Calculated properties

Within r2SCAN meta-GGA, mercury replacing indium (Hg_In) in MgPt2In (P4/mmm) (substituted fraction x = 1/8) is found to have a unit-cell parameter a of 4.175 Å, a cell length c of 3.787 Å, a mean dopant-site bond length (CN = 12) of 2.870 Å and a relative change in volume per atom of -0.022 %.
A neutral arsenic-site vacancy (V_As) in Pd8As2P (P-1) (simulation box of 33 atoms) was studied in r2SCAN meta-GGA, where its average outward displacement of the defect's nearest neighbors equals -0.069 Å and its largest displacement magnitude among host-lattice atoms equals 0.652 Å.
The (11-20) surface of CdHgZn3Te5 (R3m) (6.6 Å film) was studied in BEEF-vdW, where its ionisation energy equals 5.42 eV.
The (010) surface of Hg2ZnSeTe2 (Cm) (4.4 Å film) was studied in HSE06 hybrid DFT, where its calculated direct gap E_g,dir equals 2.305 eV.
Zr4CuAs (P4/mcc) was studied in HSE12, where its electronic DOS in a window of about ±0.4 eV centered on the Fermi energy equals 0.605 states/eV per atom.
A neutral selenium antisite on the tungsten site (Se_W) (site 2 of 3) in NbW3SSe7 (Pm) (simulation box of 24 atoms) was studied in rVV10, where its electronic DOS in a window of about ±0.4 eV centered on the Fermi energy equals 0.496 states/eV per atom.
Within r2SCAN meta-GGA, CsRbNa4P2 (Pmm2) is found to have a volume per atom of 30.9 Å³/atom.
HfTaB4 (P6/mmm) was studied in DFT-LDA, where its electronic DOS in a window of about ±0.2 eV centered on the Fermi energy equals 0.216 states/eV per atom.
Within r2SCAN meta-GGA, the (11-20) surface of LaTlSeTe (R3m) (8.9 Å film) is found to have an EA of 2.74 eV.
Within PET-OMAD-S (machine-learned potential), tellurium replacing germanium (Te_Ge) in beta-Ge3N4 (substituted fraction x = 1/12) is found to have a substitutional energy of 4.89 eV.
Sc2Fe3Cu (P63/mmc) was studied in r2SCAN meta-GGA, where its formation energy per atom equals -0.13 eV atom⁻¹.
The (0 1 0) facet of Cd4ZnS4Te (Imm2) (t_film = 8.3 Å) was studied in DFT-LDA (remark: doubtful: it includes the strain energy of another functional's geometry), where its surface formation energy equals 0.45 J/m2.
In2Al3GaP3As3 (P1) was studied in PET-OMAD-S+D3(BJ) (machine-learned potential), where its volume per atom equals 22.5 Å³/atom.
Within SevenNet-0 (machine-learned potential), a neutral nickel antisite on the lanthanum site (Ni_La) in MgLa2Ni4Ge3 (P-4m2) (30-atom supercell, elemental reference states) is found to have an E_f of 3.21 eV.
AgAlSe2O8 (C2/m) was studied in HLE17, where its calculated E_g equals 3.05 eV.
A neutral chlorine antisite on the astatine site (Cl_At) in La2Cl5At (Pm) (simulation box of 32 atoms) was studied in DFT (PBEsol), where its calculated widest band gap in the vicinity of the Fermi level equals 2.715 eV and its calculated E_LUMO − E_HOMO equals 2.715 eV.
Within r2SCAN meta-GGA, the (11-20) facet of Pt2AuCu (P6_3/mmc) (t_film = 5.5 Å) is found to have a surface formation energy of 1.83 J/m2.
SrLa2Ag2Al7 (C2/m) was studied in r2SCAN meta-GGA, where its unit-cell parameter a equals 9.914 Å, its b lattice parameter equals 5.721 Å and its cell length c equals 9.619 Å.
Within DFT-LDA, phosphorus replacing antimony (P_Sb) (site 2 of 3) in hexagonal Sb2Te (substituted fraction x = 1/24) is found to have an electronic DOS in a window of about ±0.4 eV centered on the Fermi energy of 0.166 states/eV per atom.
The (0 0 1) facet of BaPt4In6 (I-42m) (t_film = 10.0 Å) was studied in HSE06 hybrid DFT, where its electron work function equals 4.05 eV.
Within DFT-LDA, a neutral boron-site vacancy (V_B) in Al3BP2As2 (R3m) (32-atom supercell, elemental reference states) (remark: doubtful: it includes the strain energy of another functional's geometry) is found to have an E_f of 0.73 eV.
Phosphorus replacing selenium (P_Se) (2-fold site) in PtTeSe4 (C2/m) (substituted fraction x = 1/24) was studied in optB88-vdW, where its electronic DOS in a window of about ±0.4 eV centered on the Fermi energy equals 0.357 states/eV per atom.
Au4Ga3Sn3 (P3m1) was studied in r2SCAN meta-GGA, where its formation energy per atom equals -0.16 eV atom⁻¹.
Lead replacing tin (Pb_Sn) in SnInO4 (I-4m2) (substituted fraction x = 1/5) was studied in DFT (PBEsol), where its substitutional energy equals 2.61 eV.
NaTePO5 (P-1) was studied in HSE06 hybrid DFT, where its calculated E_g equals 5.23 eV. As measured, NaTePO5 (P-1) has a band gap of 3.83 eV (powder, 298 K, UV-vis-NIR diffuse reflectance).
Within r2SCAN+rVV10, the (0 0 1) facet of ScCo4Sn2Ge4 (I-42m) (t_film = 12.4 Å) is found to have an electronic DOS in a window of about ±0.2 eV centered on the Fermi energy of 0.557 states/eV per atom.
Within HSE06 hybrid DFT, the (100) surface of MgPd8 (I4/mmm) (8.2 Å film) is found to have an electronic DOS in a window of about ±0.2 eV centered on the Fermi energy of 0.772 states/eV per atom.
The (1 1 0) facet of Zr4FeGa (P4/mcc) (t_film = 13.7 Å) was studied in HISS (remark: doubtful: it includes the strain energy of another functional's geometry), where its surface formation energy equals 1.57 J/m2.
The (0 0 1) facet of Sc5TiIn6 (Immm) (t_film = 19.9 Å) was studied in HSE06 hybrid DFT (remark: doubtful: it includes the strain energy of another functional's geometry), where its surface formation energy equals 1.06 J/m2.
A neutral yttrium antisite on the gallium site (Y_Ga) in Y3CuGa2Al3 (P31m) (simulation box of 27 atoms) was studied in r2SCAN+SOC, where its electronic DOS in a window of about ±0.4 eV centered on the Fermi energy equals 0.448 states/eV per atom.
Within DFT (PBEsol), arsenic replacing sulfur (As_S) in K2CuVS4 (Fddd) (substituted fraction x = 1/16) is found to have a total spin moment per cell of 1 μB and a highest spin magnetic moment among all atomic sites of 0.251 μB.
Ag6BiPSe8 (F-43m) was studied in r2SCAN meta-GGA, where its calculated E_g equals 0.00 eV.